Computed values

SiGe [P63mc], -1.5% biaxial strain in the (0001) plane by PBEsol (remark: doubtful: the gap is so narrow that the bands may be inverted) → hole mass (harmonic mean over directions) 0.118 m_e
ordered Mg₀.₅Zn₀.₅O [P3m1], at a pressure of 5 GPa by PBE → calculated smallest direct gap 1.605 eV [measured: Mg0.5Zn0.5O (alloy, P63mc): band gap = 4.5 eV (film)]
AlGaO₃ [Cm], biaxial ε∥ = +2.25%, (001) plane by PBEsol → longest distance from Al to its first shell of neighbours 2.037 Å, strain normal to the (001) plane -1.212 %
AlFeLa₂O₆ [P4/mmm] by PET-OMat-S (machine-learned potential) → bulk modulus 128 GPa
Mg3ZnSe4 [Cmmm] by r2SCAN → calculated smallest direct gap 1.192 eV
cadmium fluoride [P4₂/mnm] by PET-MAD-S 1.6 (machine-learned potential) → volume 15.2 Å³/atom [measured: CdF2 (Fm-3m): volume = 13.03 Å³/atom (diffraction)]
PtS₇SeSn₃ [R3m], +0.5% strain applied along the [0001] axis by HSE06@PBE → calculated smallest direct gap 1.491 eV
Ca₄NbS₈Sb [C2/m] by PBE → mean distance from the Ca site to its 9 nearest neighbours 3.279 Å
MnP-type nickel germanide, strained +3.38% in shear between [001] and [010] by PBE (remark: doubtful: the k-mesh, or the interpolation on it, may be too coarse) → density of states within about 0.2 eV of the Fermi level 0.317 states/eV per atom
CaYb [Pmmn], -1.5% strain applied along the [100] axis by PET-OMat-S (machine-learned potential) (remark: doubtful: it relaxed to a cell whose proportions differ from the given one's by over 8%) → energy relative to the unstrained cell 0.723 meV/atom, uniaxial stress, positive in tension -0.493 GPa
B2 CoFe [Pm3̄m] by PBEsol → lattice constant a 2.810 Å, density 8.590 g/cm³, mean distance to the nearest neighbour 2.433 Å, shortest distance from Co to its first shell of neighbours 2.433 Å, longest distance from Co to its first shell of neighbours 2.433 Å [measured: a = 2.857 Å (CsCl type), density = 8.23 g/cm³ (wairauite, calculated from X-ray cell)]
Ta2Nb3N5 [R-3m] by PW91 → density of states within about 0.2 eV of the Fermi level 0.463 states/eV per atom
ordered Sc₀.₈In₀.₂N [C2/m], under uniaxial strain of +1.6% in the [001] direction, other dimensions fixed by PBEsol → mean distance to the nearest neighbour 2.223 Å, shortest distance from In to its first shell of neighbours 2.326 Å, longest distance from In to its first shell of neighbours 2.328 Å
Sn₃Sr₄ [I4̄3d] by PBEsol (remark: doubtful: it includes the strain energy of another functional's geometry) → formation energy -0.49 eV/atom
Ta3N5 [Imm2], +1.5% biaxial strain in the (001) plane by r2SCAN (remark: doubtful) → electron effective mass 0.51 m_e
diamond-cubic germanium [Fd3̄m] by PET-OMAD-S (machine-learned potential) → Vickers hardness (empirical estimate) 5.947 GPa, longitudinal speed of sound in a polycrystal 4.698 km/s, transverse speed of sound in a polycrystal 2.729 km/s, elastic Debye temperature 317.9 K [measured: microindentation hardness = 800 kgf/mm² (single crystal), longitudinal speed of sound = 5.18 km/s (293 K), transverse speed of sound = 3.26 km/s, Debye temperature = 370 K (diamond structure, approximate value)]